Calculated properties

fluorite-type CoSi2 (Fm-3m) by DFT (PBE) -> cell volume per atom 12.9 A^3/atom [lab value: volume 12.87 Å³/atom (diffraction)]
LaGa2 (P6/mmm) by PET-OMat-S (machine-learned potential) -> cell volume per atom 24.1 A^3/atom [lab value: volume 23.71 Å³/atom (diffraction)]
BaO6SrTi2 (Amm2), (001) biaxial strain, ε = +3% by PET-OMAD-S+D3(BJ) (machine-learned potential) -> cell volume per atom 12.5 A^3/atom
As3Ca4Cd4Cl4P (P-6m2), (0001) biaxial strain, ε = +1% by DFT (PBE) -> cell volume per atom 29.4 A^3/atom
ordered W0.5Mo0.5Te2 (Cm), uniaxial [010] strain of -1.6% by rev-vdW-DF2 -> cell volume per atom 25.4 A^3/atom
Sn2PbSi (P-4m2) by DFT (r2SCAN) -> cell volume per atom 32.4 A^3/atom
CoNi4Pt3Si8 (Cm), uniaxial [001] strain of -1.5% by DFT (PBEsol) -> cell volume per atom 12.9 A^3/atom
Na6CSe (P-6m2) by MACE-MPA-0 (machine-learned potential) -> cell volume per atom 23.3 A^3/atom
AgAuCl2 (R-3m) by DFT (PBE) -> cell volume per atom 22.0 A^3/atom
Hf2O8TiZr (P-42m) by PET-OMAD-S (machine-learned potential) -> cell volume per atom 10.6 A^3/atom
ordered In0.5Al0.5Sb (P3m1), (0001) biaxial strain, ε = -0.5% by PET-OMAD-S+D3(BJ) (machine-learned potential) -> cell volume per atom 30.4 A^3/atom
MgO6SnZn4 (P3m1) by MACE-MPA-0 (machine-learned potential) -> cell volume per atom 13.3 A^3/atom
RhRu2 (C2/c) by optB88-vdW -> cell volume per atom 14.0 A^3/atom
ordered Ge0.625Si0.375 (P3m1), (0001) biaxial strain, ε = -1.2% by PET-OMat-S (machine-learned potential) -> cell volume per atom 22.0 A^3/atom
Ta7W (Im-3m), +1.5% biaxial strain in the (001) plane by MACE-MPA-0 (machine-learned potential) -> cell volume per atom 18.1 A^3/atom
ZrTa2TiSi4 (Pmmm), at 6 GPa by DFT (PBE) -> cell volume per atom 15.5 A^3/atom
N8Nb5Ta2V (P3m1) by DFT (PBE) -> cell volume per atom 12.9 A^3/atom
Si2TiV (Cmmm), uniaxial [001] strain of +1.5% by MACE-MPA-0 (machine-learned potential) -> cell volume per atom 13.6 A^3/atom
Co2CuO4 (R3m) by MACE-MPA-0 (machine-learned potential) -> cell volume per atom 10.0 A^3/atom
HfPb3Se9Zr2 (P3m1), 1 GPa by DFT (r2SCAN) -> cell volume per atom 29.3 A^3/atom
orthorhombic tridymite (SiO2) (C2221), -0.5% uniaxial strain along [100] by non-SCC DFTB (tight binding) -> cell volume per atom 13.8 A^3/atom [lab value: unstrained SiO2 (C2221): volume 15.08 Å³/atom (diffraction)]
AuPd (R-3m), (0001) biaxial strain, ε = -0.5% by vdW-DF-cx -> cell volume per atom 15.9 A^3/atom
Al2CoNi (P4/mmm) by PET-OMat-S (machine-learned potential) -> cell volume per atom 11.8 A^3/atom
ordered Zr0.5Ti0.5As (P3m1), P3m1 chemical order, 23% hetero-pairs by BLYP -> cell volume per atom 20.1 A^3/atom
4H-CSi, (0001) biaxial strain, ε = -0.8% by GFN1-xTB (tight binding) -> cell volume per atom 11.1 A^3/atom [lab value: unstrained CSi (24-layer polytype, R3m): volume 10.37 Å³/atom (diffraction)]
BiGeSb3Se7 (P3m1) by DFT-LDA -> cell volume per atom 24.9 A^3/atom
Br6Cs2HfZr (P-3m1) by RPBE -> cell volume per atom 35.9 A^3/atom
C4NbZr7 (R3m) by DFT (PBE) -> cell volume per atom 16.9 A^3/atom
wurtzite AlP by DFT (PBE) -> cell volume per atom 20.9 A^3/atom
Hf2Mo3N8Ti3 (Pm), uniaxial [001] strain of +1.5% by PET-MAD-S 1.6 (machine-learned potential) -> cell volume per atom 10.4 A^3/atom
BiNb (I4_1md) by PW91 -> cell volume per atom 23.2 A^3/atom
Ga3AlN4 (Pm), +2.4% uniaxial strain along [010] by DFT (PBEsol) -> cell volume per atom 11.3 A^3/atom